Calculated properties

Formula & Symmetry & System & Theory & Remark & Result & measured \\
\hline
CuHgS2 & I-42d & - & hybrid DFT (HSE06) & - & net moment 0.14 μB/atom & - \\
AgCuCdSnSe4 & I-4 & - & DFT (r2SCAN) & - & volume 26.2 Å³/atom & - \\
Y6C2O2N & C2/m & - & hybrid DFT (HSE06) & - & theoretical band gap 0.00 eV & - \\
tetragonal Hf3Se2 & I4/mmm & - & r2SCAN+rVV10 & - & net moment 0.00 μB/atom & - \\
triclinic MnGe(P2O7)2 & P1 & - & r2SCAN+U & - & bulk modulus 88 GPa & - \\
tetragonal DyBi2O4Cl & P4/mmm & - & r2SCANh & 4f levels left out & theoretical least direct gap 2.82 eV; theoretical band gap with spin-orbit coupling 2.32 eV & - \\
orthorhombic HfGe & Pnma & (211)-oriented surface & DFT (r2SCAN) & - & surface energy 1.47 J/m2 & - \\
cubic ZnTe & - & temperature: 900, bands: hse06, doping: 20 & Boltzmann transport at a constant relaxation time (r2SCAN's bands fitted to HSE06's, with spin-orbit coupling) & - & Seebeck coefficient with 10²⁰ electrons per cm³ at 900 K from the bands alone -179 μV/K; conductivity mass with 10²⁰ electrons per cm³ at 900 K 0.22 mₑ; complexity factor with 10²⁰ electrons per cm³ at 900 K 4.2; peak power factor with electrons at 900 K for 10 fs 85.3 μW/(cm K²); peak power factor with electrons at 900 K for 10 fs along the best axis 85.3 μW/(cm K²); ratio of the best axis's peak power factor with electrons at 900 K to the worst axis's at that doping 1.0 & - \\
orthorhombic CuVO4 & Imma & - & r2SCAN+U+rVV10 & - & lattice thermal conductivity along a at 300 K by the Boltzmann equation in r2SCAN+U 16.19 W/(m K); lattice thermal conductivity along b at 300 K by the Boltzmann equation in r2SCAN+U 6.70 W/(m K); lattice thermal conductivity along c at 300 K by the Boltzmann equation in r2SCAN+U 1.38 W/(m K); share of the heat-carrying phonons' scattering that is by four-phonon collisions at 300 K by the Boltzmann equation in r2SCAN+U 17.4 %; free path beyond which half of the heat is carried at 300 K by the Boltzmann equation in r2SCAN+U 13.8 nm; mean lattice thermal conductivity with one isotope of each element at 300 K by the Boltzmann equation in r2SCAN+U 8.11 W/(m K) & - \\
orthorhombic TaPt2 & Cmcm & - & DFT (r2SCAN) & - & volume 16.1 Å³/atom & volume 15.90 Å³/atom (diffraction) \\
La2SiO5 & P21/c & - & r2SCAN with the gap of HSE06, with independent particles & - & film's extinction coefficient k at 193 nm 0.05; film's refractive index n at 193 nm 2.41 & - \\
As16S17 & P1 & (012) surface & r2SCAN+rVV10 & - & surface energy 0.12 J/m2 & - \\
trigonal MgHgSeS & P3m1 & (01-13)-oriented surface & r2SCAN+rVV10 & may be polar & surface energy 0.61 J/m2 & - \\
tetragonal Ti2Si & I4/mcm & - & DFT (r2SCAN) & - & mean ε2 of the transitions between bands from 800 to 2500 nm 34.7; mean absorption of a small sphere in water from 700 to 1350 nm 4.9 μm² per μm³; mean absorption of a small sphere in water from 400 to 700 nm 14.6 μm² per μm³ & - \\
monoclinic Ca3Nb2O8 & C2/m & - & r2SCAN+rVV10 & - & net moment 0.00 μB/atom & - \\
Ba2PdZn & Amm2 & - & r2SCAN+rVV10 & - & shear modulus 11 GPa; Young's modulus 28 GPa & - \\